DFT results

According to r2SCAN, RbLiS (space group P4/nmm) has a mean atomic volume of 23.6 Å³/atom. In the lab, it shows a volume of 23.67 Å³/atom (diffraction).
According to the study of doping limits (r²SCAN+rVV10, against HSE06's band edges), MgGeSb2 (space group I-42d) has an E$_{CBM}$ − E$_{pin}$ for n-type doping of 0.13 eV and an E$_{pin}$(p-type) − E$_{VBM}$ of -0.10 eV.
At the HSE06 level, grossite (Al$_{4}$CaO$_{7}$) shows a calculated band gap of 5.82 eV.
According to PBEsol, MoSc (space group No. 129) has a shear elastic modulus of 56 GPa and an elastic modulus (E) of 141 GPa.
At the r2SCAN level, Heusler Co$_{2}$FeSi(110) surface (remark: on (110), with the saddle 0.06 eV below the gas) shows a r²SCAN barrier height E$_{b}$ for dissociative chemisorption of gaseous H$_{2}$ of 0 eV.
According to r²SCAN+rVV10, Ag$_{2}$CdGeS$_{3}$Te(010) surface (space group No. 8) (remark: on (010), S next to Ag and Cd, H to S) has an E$_{ads}$(dissociated H$_{2}$S, adjacent fragments, this run's functional) of -1.23 eV.
According to r²SCAN+rVV10, SSeSi (space group No. 46) has a density ρ of 2.91 g/cm3, an energy relative to competing phases of 18 meV per atom and an atomisation energy per atom of 4.13 eV atom⁻¹. In the lab, SSeSi (phase not stated) shows a density of 2.63 g/cm³ (orthorhombic, shock-synthesised).
According to r2SCAN, AlH$_{2}$Sc$_{2}$ (space group No. 139) has a density ρ of 2.98 g/cm3, an energy relative to competing phases of -4 meV per atom, an atomisation energy per atom of 3.91 eV atom⁻¹ and a DOS(E$_{F}$) of 0.28 per eV per atom.